First-principles data

CsSiS$_3$ in P$\bar{1}$ (-0.75% uniaxial strain parallel to [100]) was studied in HSE06, where its calculated smallest direct gap equals 3.472 eV. Within EAM (force field), Zr5Co in P4/mmm (remark: without LO-TO splitting) is found to have a top zone-centre optical mode of 211 cm⁻¹. CuZn$_6$ in Fm$\bar{3}$m was studied in r2SCAN, where its density of electronic states g(E) within roughly 0.2 eV on either side of the Fermi level equals 0.296 states/eV per atom. Within PBEsol, VGeO$_4$ in I$\bar{4}$ (remark: without LO-TO splitting) is found to have a top zone-centre optical mode of 832 cm⁻¹. ZrRuAl in P-62m was studied in AM05, where its density of electronic states g(E) within roughly 0.2 eV on either side of the Fermi level equals 0.748 states/eV per atom. Cd3Zn2Se3Te2 in Cm was studied in LDA (remark: doubtful: the gap is so narrow that the bands may be inverted), where its effective mass of electrons equals 0.04 m0. Ti$_2$Ni$_2$Pd in C2/m was studied in r2SCAN (remark: doubtful: it relaxed to a cell whose proportions differ from the given one's by over 8%), where its formation energy per atom equals -0.4 eV per atom. Mg$_2$CdPd$_3$Zn$_2$ in Immm was studied in r2SCAN, where its Cd–neighbour distance averaged over the 12 closest atoms equals 2.858 Å. Ba2MgIn3 in Cm (+1.5% biaxial strain in the (001) plane, other dimensions held) was studied in HSE06, where its density of electronic states g(E) within roughly 0.2 eV on either side of the Fermi level equals 0.426 states/eV per atom, its strain energy E$_s$ equals 3.633 meV atom⁻¹ and its mean in-plane stress (negative in compression) equals 1.105 GPa. Within MACE-MPA-0 (machine-learned potential), LiBaInSb$_2$ in I$\bar{4}$m2 (remark: without LO-TO splitting) is found to have a top zone-centre optical mode of 268 cm⁻¹. Within r2SCAN, CaZn$_2$Al in R$\bar{3}$m (fixed CaCu$_2$Al cell) is found to have a 300 K lattice-scattering resistivity in the basal plane of 14.04 μΩ cm, a c-axis ρ$_e$-ph at 300 K of 31.94 μΩ cm, a total EPC strength λ of 0.561 and a mean free path of electrons at 300 K of 6.990 nm. Hf$_2$B$_3$C in Imm2 was studied in r2SCAN (remark: without LO-TO splitting), where its top zone-centre optical mode equals 864 cm⁻¹. Within HSE06, TiWRhGa in Imm2 is found to have a calculated bandgap of 0.0 eV. Within HSE06, Cs$_2$SeF$_2$Br$_4$ in I4/mmm is found to have a calculated bandgap of 2.6 eV. β-cristobalite-type germanium(IV) oxide in I$\bar{4}$2d ((001) plane strained biaxially by +3%) was studied in G0W0+BSE, where its E$_B$ of the lowest-lying direct exciton equals 1.142 eV, its lowest bright exciton energy equals 5.905 eV and its refractive index at 589 nm including excitonic effects equals 1.658. As measured, unstrained GeO2 (quartz, P3121) has a refractive index of 1.735. Within LDA, Ba$_2$BiO$_6$ in Fm$\bar{3}$m (remark: doubtful: a missing or small moment may come from starting with too little spin, or none) is found to have a density of electronic states g(E) within roughly 0.2 eV on either side of the Fermi level of 1.483 states/eV per atom. MnGa2Se4 in I-4 (-1.2% biaxial strain in the (001) plane) was studied in HSE06 (remark: without LO-TO splitting), where its top zone-centre optical mode equals 253 cm⁻¹. Measurements on unstrained MnGa2Se4 (I-4) find a highest zone-centre phonon of 255.3 cm⁻¹ (single crystal, 295 K, polarised Raman). Within PET-OMAD-S (machine-learned potential), MgTiRhTl in F$\bar{4}$3m (remark: without LO-TO splitting) is found to have a top zone-centre optical mode of 296 cm⁻¹. SrLaRu$_2$Sn$_2$ in P4mm was studied in mBEEF (remark: doubtful: it includes the strain energy of another functional's geometry), where its formation energy per atom equals -0.5 eV per atom. Within LDA, ZrScRu$_2$Co$_4$C$_2$ in I4/mmm is found to have a net spin moment of 0.1 Bohr magnetons per atom. Within PBEsol, Li3TaSe2Te2 in Cmm2 (-0.75% uniaxial strain along [010]) is found to have a strain energy E$_s$ of 0.057 meV atom⁻¹ and a uniaxial stress σ (positive in tension) of -0.074 GPa. Within PET-OMat-S (machine-learned potential), B27 iron monoboride (remark: without LO-TO splitting) is found to have a top zone-centre optical mode of 759 cm⁻¹. Within HSE06, Ti$_2$PtAl$_5$ in Cmmm (remark: doubtful: it includes the strain energy of another functional's geometry) is found to have a formation energy per atom of -0.7 eV per atom. AuAg$_2$Zn in P4/mmm was studied in optB88-vdW, where its average volume per atom equals 17 Å^3/atom.